Q: What does PBEsol give for Pb2SnHgTe4 (P4/mmm, #123)?
A: The lowest zone-center optical phonon frequency (negative if imaginary) is 10.80 1/cm.

Q: What does PBE+D3(BJ) give for In4Se3S (Pm)?
A: The a-axis length is 6.916 Å, the lattice parameter b is 3.996 Å, the lattice parameter c is 8.544 Å, the crystal density is 5.317 g cm⁻³, the ⟨dNN⟩ is 2.613 Å and the interaxial angle β in the conventional cell is 105.6 degrees.

Task: estimate the PBEsol result for antiperovskite Sc3BPb.
Answer: ΔHf -0.6 eV atom⁻¹

Q: What does PBE+D3(BJ) give for VSSe (P-3m1, #164)?
A: The DOS at the Fermi level is 0.262 states/eV per atom, the spin polarization near the Fermi level is -29.36 % and the highest spin moment of any atom is 0.774 μ_B.

Task: estimate the r2SCAN result for bcc In.
Answer: volume 26 A^3/atom
As measured, In (I4/mmm) has a volume of 26.02 Å³/atom (diffraction).

Task: estimate the PBE result for ScGaAl2N4 (Cm) (+2.4% biaxial strain in the (010) plane).
Answer: longest Ga–neighbour distance in the first coordination sphere 2.079 Å and (010) out-of-plane strain -1.448 %

Q: What does non-SCC DFTB (tight binding) give for SiO2 (P6222)?
A: The energy difference ΔE with respect to the C2 phase is -23.20 meV per atom.

Q: What does GLLB-SC give for tetragonal perovskite BaTiO3 (remark: doubtful)?
A: The electron effective mass m* is 0.88 m_0.
As measured, it has an electron mass of 6.5 m_e (n-type).